PBEsol predicts that Pd6PtFe7 (No. 123) (under biaxial strain of +1.5% in the (001) plane) has a volume per atom of 13.4 Å³/atom.

SevenNet-l3i5 (machine-learned potential) gives NbSnBa2O6 (No. 123) a single-crystal elastic constant C44 of 68.51 GPa.

HSE06 gives Ti2ZrPb3O9 (No. 99) a computed Eg^dir of 3.944 eV.

r2SCAN+rVV10 predicts that Mo4S3Te5 (No. 8) has a computed Eg^dir of 0.317 eV.

PET-MAD-S 1.6 (machine-learned potential) predicts that InLi2N (No. 63) (remark: doubtful: it relaxed to a cell whose proportions differ from the given one's by over 8%) has a Hill shear modulus of 25.29 GPa and an E_VRH of 67.02 GPa.

revPBE predicts that Ta2Nb (No. 164) has a ΔHf of 0.27 eV per atom.

PBE gives scandium mononitride (No. 194) (under biaxial strain of +0.75% in the (0001) plane) a direction-averaged hole mass mh (harmonic mean) of 0.345 mₑ, an energy difference ΔE with respect to the unstrained lattice of 1.414 meV/atom and an average in-plane normal stress (+ tensile, − compressive) of 2.357 GPa.

rev-vdW-DF2 predicts that MoNbSe2Te2 (No. 187) (under biaxial strain of -2% in the (0001) plane) has a near-Fermi-level density of states (DOS, window half-width ≈ 0.2 eV) of 0.620 states/eV per atom, an energy difference ΔE with respect to the unstrained lattice of 9.533 meV/atom and an average in-plane normal stress (+ tensile, − compressive) of -3.060 GPa.

r2SCAN gives Ge3Si5C4 (No. 6) (under biaxial strain of -1.2% in the (100) plane) a near-Fermi-level density of states (DOS, window half-width ≈ 0.4 eV) of 0.164 states/eV per atom and an average in-plane normal stress (+ tensile, − compressive) of -2.733 GPa.

PBEsol gives Sn2Ca3Te7 (No. 139) (external pressure of 2 GPa) a computed E_gap of 0.00 eV.

PBE+D3(BJ) predicts that AlCl3 (C2/m) has a minimum optical phonon frequency ω_min at the Γ point (imaginary modes negative) of 113.4 cm⁻¹, a mean clamped-ion dielectric constant of 3.095 and a long-wavelength refractive index n∞ averaged over polarisation directions of 1.759. In experiments on AlCl3 (C2/m), the refractive index is 1.56 (at 589 nm).

PBEsol gives TiPbSr2O6 (No. 123) a bulk modulus K of 152 GPa.

revPBE predicts that CrK3F7 (No. 127) (remark: doubtful: it includes the strain energy of another functional's geometry) has a ΔHf of -2.80 eV per atom.

PET-OMAD-S (machine-learned potential) gives Mo2N (I41/amd) (-1.5% biaxial strain in the (001) plane) a volume per atom of 11.6 Å³/atom. In the lab, unstrained Mo2N (I41/amd) shows a volume of 11.76 Å³/atom (diffraction).

PBE gives ZnCuO2 (No. 156) a near-Fermi-level density of states (DOS, window half-width ≈ 0.2 eV) of 0.702 states/eV per atom.

LDA (VWN) predicts that NbSrO3 (No. 221) (cell parameters taken from SrFeO3) (remark: doubtful) has a near-Fermi-level density of states (DOS, window half-width ≈ 0.2 eV) of 0.187 states/eV per atom.